DFT results

[r2SCAN meta-GGA] CdLiPS4 [I-4]: compression modulus = 29 GPa
[r²SCAN+rVV10] praseodymium cobalt germanide (PrCoGe2) [Cmcm]: density ρ = 7.72 g cm⁻³, energy above the convex hull of competing phases = -20 meV/atom, DOS at E_F = 0.39 per eV per atom
[derived from the RPA on a second structure type (on r²SCAN's orbitals)] wurtzite lithium bromide [P63mc]: abs(E_RPA − E_RPA(rock salt)) = 4 meV/atom
[r²SCAN+rVV10] (NH4)2Cu(C2O4)2 [P21/c]: enthalpy of formation = -0.90 eV/atom
[r2SCAN meta-GGA] Y2Co2Al intermetallic [Immm], without spin polarization: enthalpy of formation = -0.23 eV/atom
[r²SCAN+DMFT at 600 K, paramagnetic] lithium calcium nickel nitride (Li3Ca2Ni3N3) [P2/m], double counting: following, bands: r2scan, kelvin: 600: PM-state E_gap (DMFT) = 0.0 eV
[r2SCAN meta-GGA] titanium tantalum carbide (TiTaC2) [R-3m]: cell volume per atom = 10.7 Å3/atom
[HSE06+D3] C20H4B2F10 [P-1]: enthalpy of formation = -0.59 eV/atom
[HSE06 hybrid DFT] Rb2S7Sb4 [P-1]: calculated bandgap = 2.75 eV
[r2SCAN meta-GGA] rock salt manganese telluride: cell volume per atom = 24.7 Å3/atom; vs lab value: volume 26.73 Å³/atom (diffraction)
[r2SCAN meta-GGA] Ba2MgC6O6N6 [R-3], (0001) surface: E_surf = 0.39 J/m2
[r²SCAN+rVV10] Sb2Se2Te (201) surface [C2/m]: E_surf = 0.23 J/m2
[r2SCAN meta-GGA] HfGa2-type Al2Ti: enthalpy of formation = -0.47 eV/atom
[a fit to the RPA's screening (on r²SCAN's bands)] alpha-rubidium azide: screening wave vector = 1.33 Å⁻¹
[r2SCAN meta-GGA] La4O4Se3 [Amm2]: total (electronic + ionic) dielectric constant = 23.7
[r2SCAN meta-GGA] zinc molybdenum nitride (ZnMoN2) [P63mc]: enthalpy of formation = -0.41 eV/atom
[r2SCAN meta-GGA] potassium iridium hydride (K3Ir2H9) [P63/mmc]: compression modulus = 21 GPa
[r2SCAN meta-GGA] LaMg2Bi2 intermetallic [P-3m1], (11-21) facet: E_surf = 0.46 J/m2
[diffusion Monte Carlo on cohesion (with LDA's fixed nodes, against r²SCAN)] Al2BeN4Si [I-4]: diffusion Monte Carlo correction to the cohesive energy = 0.00 eV/atom
[r²SCAN linear response] GdCuO2 [R-3m]: paramagnetic Curie temperature θ_p from linear-response theory = -25 K
[the RPA on the spins' coupling (on r²SCAN+U's orbitals)] O3-sodium chromite [R-3m]: E_AFM − E_FM (RPA) = -22 meV per magnetic atom
[a learned potential, at 300 K with vibrations, on a structure that the potential relaxed and DFT didn't] barium hafnium oxide (Ba4Hf3O10) [I4/mmm]: V(300 K) from an ML potential including phonons = 15.44 Å3/atom
[PBEsol+DMFT at 600 K, paramagnetic] lanthanum vanadium nitride (La3V2N6) [I4/mmm]: DFT+DMFT mass enhancement factor = 1.14, Sommerfeld coefficient γ per formula unit from DMFT = 6.5 mJ/(mol K²), instantaneous on-site magnetic moment m_inst (DMFT) = 1.59 μ_B, local magnetic moment at long times in dynamical mean-field theory = 0.09 μ_B, PM-state E_gap (DMFT) = 0.0 eV
[r2SCAN meta-GGA] lithium indium chloride (Li5InCl8) [Cmmm]: calculated bandgap = 4.46 eV
[r²SCAN+rVV10] Zr5Te4 [I4/m]: compression modulus = 76 GPa
[r²SCAN+U] Ca6Co3RuO12 [R32]: cell volume per atom = 11.3 Å3/atom
[r2SCAN meta-GGA] Co2O3S2Sc2 [Imm2]: calculated bandgap = 0.00 eV
[r2SCAN meta-GGA] LiSbSe2 [R-3m]: rigidity modulus = 26 GPa, modulus of elasticity = 64 GPa
[r2SCAN meta-GGA] FeIr4 [I4/m], (101) surface: E_surf = 2.85 J/m2
[r²SCAN+rVV10] GaS [R-3m]: rigidity modulus = 23 GPa, modulus of elasticity = 57 GPa
[r2SCAN meta-GGA] scandium cobalt germanide (ScCo4Ge6) [I-42m]: rigidity modulus = 66 GPa, modulus of elasticity = 172 GPa
[spin-polarised G0W0@HSE06] zinc nickel oxide (ZnNi4O8) [R-3m]: energy of the lowest unoccupied d state relative to the CBM (G0W0 on HSE06) = 0.00 eV